Computed values

formula & symmetry & case & measured & theory & remark & result \\
\hline
niobium arsenide NbAs$_2$ & C2/m & C2/m before relaxation & - & PBEsol & - & G$_H$ 96.98 GPa; Hill-averaged Young's modulus 236.1 GPa; Poisson's ratio (Voigt–Reuss–Hill average) 0.217; longitudinal wave velocity of the polycrystalline aggregate 5.950 km s⁻¹; transverse sound velocity v$_t$ of the polycrystalline aggregate 3.576 km s⁻¹; Debye temperature Θ$_D$ from the average sound velocity 451.7 K \\
CdMg2Zn2SeTe4 & Cm & - & - & PET-OMat-S+D3(BJ) (machine-learned potential) & - & G$_H$ 15.31 GPa; Hill-averaged Young's modulus 41.03 GPa; Poisson's ratio (Voigt–Reuss–Hill average) 0.340; longitudinal wave velocity of the polycrystalline aggregate 3.601 km s⁻¹; transverse sound velocity v$_t$ of the polycrystalline aggregate 1.773 km s⁻¹; Debye temperature Θ$_D$ from the average sound velocity 190.6 K \\
CdHg$_5$SSe$_5$ & P3m1 & - & - & SOGGA11 & - & G$_H$ 15.50 GPa; Hill-averaged Young's modulus 40.46 GPa; second-order elastic constant C$_{11}$ 57.92 GPa; second-order elastic constant C$_{12}$ 27.80 GPa; second-order elastic constant C$_{13}$ 18.84 GPa \\
TiSiO$_4$ & Pmmm & - & - & rigid-ion Morse (force field) & - & G$_H$ 128.3 GPa; Hill-averaged Young's modulus 331.4 GPa; Poisson's ratio (Voigt–Reuss–Hill average) 0.291; longitudinal wave velocity of the polycrystalline aggregate 10.28 km s⁻¹; transverse sound velocity v$_t$ of the polycrystalline aggregate 5.577 km s⁻¹; Debye temperature Θ$_D$ from the average sound velocity 878.1 K \\
Ag$_6$O$_2$ClBr & Cmmm & - & - & MACE-MPA-0 (machine-learned potential) & doubtful & G$_H$ 8.43 GPa; Hill-averaged Young's modulus 24.15 GPa; Poisson's ratio (Voigt–Reuss–Hill average) 0.432; longitudinal wave velocity of the polycrystalline aggregate 3.167 km s⁻¹; transverse sound velocity v$_t$ of the polycrystalline aggregate 1.092 km s⁻¹; Debye temperature Θ$_D$ from the average sound velocity 139.4 K \\
vanadium gallium carbide V$_6$Ga$_2$C & I4/mmm & - & - & PET-MAD-S 1.6 (machine-learned potential) & - & G$_H$ 73.85 GPa; Hill-averaged Young's modulus 194.6 GPa; second-order elastic constant C$_{11}$ 256.6 GPa; second-order elastic constant C$_{12}$ 174.1 GPa; second-order elastic constant C$_{13}$ 133.1 GPa; second-order elastic constant C$_{33}$ 221.2 GPa \\
Ni-Pt-Al compound Ni$_4$PtAl$_5$ & P4/mmm & - & Ni4PtAl5 (alloy, Pm-3m): Young's modulus 184 GPa (scanning acoustic microscopy and depth-sensing indentation) & PET-OMat-S (machine-learned potential) & - & G$_H$ 61.63 GPa; Hill-averaged Young's modulus 164.2 GPa; second-order elastic constant C$_{11}$ 198.1 GPa; second-order elastic constant C$_{12}$ 142.9 GPa; second-order elastic constant C$_{13}$ 146.5 GPa; second-order elastic constant C$_{33}$ 202.4 GPa \\
PtZn7Ni & Fmm2 & - & - & MACE-MPA-0 (machine-learned potential) & - & G$_H$ 31.18 GPa; Hill-averaged Young's modulus 84.45 GPa; Poisson's ratio (Voigt–Reuss–Hill average) 0.354; longitudinal wave velocity of the polycrystalline aggregate 3.841 km s⁻¹; transverse sound velocity v$_t$ of the polycrystalline aggregate 1.825 km s⁻¹; Debye temperature Θ$_D$ from the average sound velocity 253.5 K \\
Co-Cu compound Co$_4$Cu$_3$ & I4/mmm & - & - & PET-OMat-S (machine-learned potential) & - & G$_H$ 70.95 GPa; Hill-averaged Young's modulus 186.3 GPa; second-order elastic constant C$_{11}$ 281.9 GPa; second-order elastic constant C$_{12}$ 77.42 GPa; second-order elastic constant C$_{13}$ 143.3 GPa; second-order elastic constant C$_{33}$ 205.1 GPa \\
Fe7Ni & Cmmm & - & - & EAM (force field) & - & G$_H$ 62.44 GPa; Hill-averaged Young's modulus 168.2 GPa; Poisson's ratio (Voigt–Reuss–Hill average) 0.347; longitudinal wave velocity of the polycrystalline aggregate 5.746 km s⁻¹; transverse sound velocity v$_t$ of the polycrystalline aggregate 2.780 km s⁻¹; Debye temperature Θ$_D$ from the average sound velocity 411.5 K \\
sodium indium bromide NaIn$_2$Br$_3$ & C2/m & 50% unlike-species pairs, C2 ordering & - & SevenNet-l3i5 (machine-learned potential) & - & G$_H$ 5.45 GPa; Hill-averaged Young's modulus 14.39 GPa; highest zone-center phonon frequency of the computed cell 118.0 cm-1; energy relative to the Immm ordering -1.254 meV per atom; Poisson's ratio (Voigt–Reuss–Hill average) 0.319; longitudinal wave velocity of the polycrystalline aggregate 2.295 km s⁻¹ \\
Nb$_4$Mn$_4$Ni$_4$Al$_3$Ga & P$\bar{4}$3m & - & - & MACE-MPA-0 (machine-learned potential) & - & G$_H$ 57.38 GPa; Hill-averaged Young's modulus 152.5 GPa; second-order elastic constant C$_{11}$ 193.3 GPa; second-order elastic constant C$_{12}$ 126.0 GPa; second-order elastic constant C$_{44}$ 82.04 GPa; Poisson's ratio (Voigt–Reuss–Hill average) 0.329 \\
CoNiAg2 & P-6m2 & - & - & EAM (force field) & - & G$_H$ 40.61 GPa; Hill-averaged Young's modulus 110.7 GPa; second-order elastic constant C$_{11}$ 200.8 GPa; second-order elastic constant C$_{12}$ 120.0 GPa; second-order elastic constant C$_{13}$ 92.15 GPa; second-order elastic constant C$_{33}$ 201.4 GPa \\
yttrium cobalt phosphide YCo$_2$P$_2$ & P4/nmm & - & - & PET-OMat-S (machine-learned potential) & - & G$_H$ 72.54 GPa; Hill-averaged Young's modulus 188.7 GPa; second-order elastic constant C$_{11}$ 232.4 GPa; second-order elastic constant C$_{12}$ 114.1 GPa; second-order elastic constant C$_{13}$ 116.7 GPa; second-order elastic constant C$_{33}$ 259.2 GPa \\
tetragonal Y4LuSb5 & No. 87 & - & - & MACE-MPA-0 (machine-learned potential) & - & G$_H$ 35.26 GPa; Hill-averaged Young's modulus 88.20 GPa; second-order elastic constant C$_{11}$ 127.0 GPa; second-order elastic constant C$_{12}$ 31.69 GPa; second-order elastic constant C$_{13}$ 18.33 GPa; second-order elastic constant C$_{33}$ 140.5 GPa \\
lithium copper indium selenide LiCuIn$_2$Se$_4$ & I$\bar{4}$2m & - & - & MACE-MPA-0 (machine-learned potential) & - & G$_H$ 16.23 GPa; Hill-averaged Young's modulus 42.72 GPa; second-order elastic constant C$_{11}$ 50.93 GPa; second-order elastic constant C$_{12}$ 33.99 GPa; second-order elastic constant C$_{13}$ 31.83 GPa; second-order elastic constant C$_{33}$ 51.75 GPa \\